Simulation summary

Within HSE06@PBE, a (100) slab of gallium oxide (about 12 Å thick, with Al for the outermost Ga) is found to have a calculated smallest direct gap of 4.331 eV. A sheet of 1T-SnSe2 in P-3m1 (2 layers) was studied in PBE+D3(BJ), where its electron band mass equals 0.31 m_e. A selenium dopant on a tellurium site in hafnium silicon telluride in P4/nmm, No. 129 (1 in 8) was studied in r2SCAN+D3(BJ), where its DOS within ~0.4 eV of E_F equals 0.200 states/eV per atom. ZnNiS4 in P21/c, No. 14 was studied in PET-OMat-S (machine-learned potential), where its formation energy per atom equals -0.29 eV per atom. A two-dimensional structure of MoSSe in Imm2, No. 44 (1 layer) was studied in SCAN, where its ionization potential equals 5.76 eV. sillimanite (Al2SiO5) was studied in HSE06@PBE, where its calculated maximum gap around the Fermi energy equals 6.979 eV and its calculated ε(lowest unoccupied) − ε(highest occupied) equals 6.979 eV. When it is measured, the band gap is 9.1 eV (single crystal, XPS valence edge plus core-level electron energy loss onset). Within GGA-PBEsol, the (110) surface of PtNiSi2 in P4mm (4.6 Å film) is found to have a DOS within ~0.2 eV of E_F of 0.239 states/eV per atom. Within r²SCAN, a two-dimensional structure of PbSnSe2 (remark: doubtful: it includes the strain energy of another functional's geometry) is found to have a mixing energy relative to isostructural SnSe and PbSe sheets of -0.295 meV atom⁻¹. A neutral vacancy on the silicon sublattice (site 3 of 5) in SnSi7 in Pmm2, No. 25 (32-atom cell) was studied in GGA-PBE, where its mean outward displacement of first-shell atoms from the defect site equals -0.032 angstrom and its maximum host-atom displacement equals 0.115 angstrom. Within GGA-PBEsol, RuFe in P4/mmm, No. 123 (remark: doubtful) is found to have a minimum optical phonon frequency ω_min at the Γ point (imaginary modes negative) of 168.5 cm⁻¹. A neutral hafnium-on-copper antisite in Hf2FeCuO6 in R3, No. 146 (40-atom cell) was studied in GGA-PBE, where its total spin moment m_s of the cell equals 17 Bohr magnetons and its maximum local spin moment equals 3.529 Bohr magnetons. Within GGA-PBE, a neutral Tl vacancy (site 2 of 2) in Cs2Tl2Cl3F3 in R3m (30-atom cell) is found to have a mean outward displacement of first-shell atoms from the defect site of 0.753 angstrom and a maximum host-atom displacement of 0.877 angstrom. MoTi in Pm-3m, No. 221 was studied in GGA-PBEsol, where its DOS within ~0.4 eV of E_F equals 1.456 states/eV per atom. The (100) surface of NbAs in I41md (3.4 Å film) was studied in GGA-PBE (remark: doubtful: it includes the strain energy of another functional's geometry), where its E_surf equals 1.70 J m-2. ZrSSe in P-6m2, No. 187 was studied in PBE+D3(BJ), where its a equals 3.600 angstrom and its c lattice constant equals 12.25 angstrom. Within WC, the (11-20) surface of TaNbC2 in R-3m (4.7 Å film) is found to have a DOS within ~0.2 eV of E_F of 0.566 states/eV per atom. Within GGA-PBE, the (110) surface of half-Heusler MgPtSb in F-43m (4.5 Å film) is found to have a work function of 4.19 eV. Within GGA-PBE, NbHfCN in P3m1, No. 156 (remark: doubtful: it includes the strain energy of another functional's geometry) is found to have a formation energy per atom of -1.06 eV per atom. Within MACE-MPA-0 (machine-learned potential), CoAuGeSi in Pmn21 is found to have a bulk modulus of 121 GPa. The (100) surface of TaTiSi2 in Cmmm (10.5 Å film) was studied in GGA-PBE (remark: doubtful: it includes the strain energy of another functional's geometry), where its E_surf equals 1.83 J m-2. Within r²SCAN, ScInGe2O7 in C2 is found to have an electron band mass of 0.38 m_e. Ga3In3P5As in P1, No. 1 was studied in HSE06@PBE, where its calculated energy gap equals 1.20 eV. Nb substituting for Ti (site 1 of 3) in TaTi3Si3Ge in Pmm2 (1 in 12) was studied in GGA-PBE, where its DOS within ~0.4 eV of E_F equals 0.588 states/eV per atom. A sheet of BiSbTe3 in R3m (2 layers) was studied in PBE+D3(BJ) (remark: doubtful), where its EA equals 4.40 eV. Within LAK, an aluminum dopant on a gallium site (site 2 of 2) in Ga3Zr in I4/mmm, No. 139 (16.7% Al) is found to have a DOS within ~0.4 eV of E_F of 0.285 states/eV per atom. Within GGA-PBEsol, a tellurium dopant on an arsenic site in Ag4SrAsSb in R3m, No. 160 (1 in 4) is found to have a DOS within ~0.4 eV of E_F of 0.185 states/eV per atom. Within GGA-PBEsol, sulvanite-type copper niobium sulfide is found to have an electron band mass of 1.17 m_e. Ga5P2As3 (100) in Imm2, No. 44 (3.9 Å film) was studied in HSE06@PBE, where its ionization potential equals 5.80 eV. Within HSE, a mercury dopant on an indium site (site 2 of 2) in GaIn5N6 in P31m, No. 157 (1 in 15) is found to have a calculated maximum gap around the Fermi energy of 0.734 eV and a calculated ε(lowest unoccupied) − ε(highest occupied) of 0.000 eV. A neutral Co vacancy in Ta4Co2N in Fd-3m (28-atom cell, from the pure elements) was studied in PET-OMat-S (machine-learned potential), where its energy of formation equals 1.40 eV. Within GGA-PBE, Ni2GeSi (010) in Pmc21, No. 26 (17.2 Å film) is found to have a work function of 4.36 eV. Within PET-OMat-S (machine-learned potential), a neutral vacancy on the silicon sublattice (site 1 of 7) in GeSi7 in C2/m, No. 12 (32-atom cell, Ge-rich) (remark: doubtful: the cell, or its vacuum, may be too small for this result) is found to have an energy of formation of 3.03 eV.